First-principles data

[DFT (r2SCAN)] Ir2Zn2In in I4/mmm: bulk modulus B = 188 GPa
[DFT (r2SCAN)] Mg3TeS2 in P42/mnm: density = 2.71 g/cm³, formation energy with respect to competing phases = 68 meV per atom, cohesive energy (E_coh) = 3.62 eV per atom
[hybrid DFT (HSE06)] CsTiF4 in P4/mmm: calculated band gap = 3.38 eV
[the Hubbard-I limit (on PBEsol, with multiplets scaled to measurement)] YbCuGe in P63/mmc: valence of the f ion in the Hubbard-I limit = 3, valence-band-to-f charge-transfer energy in the Hubbard-I approximation = 0.5 eV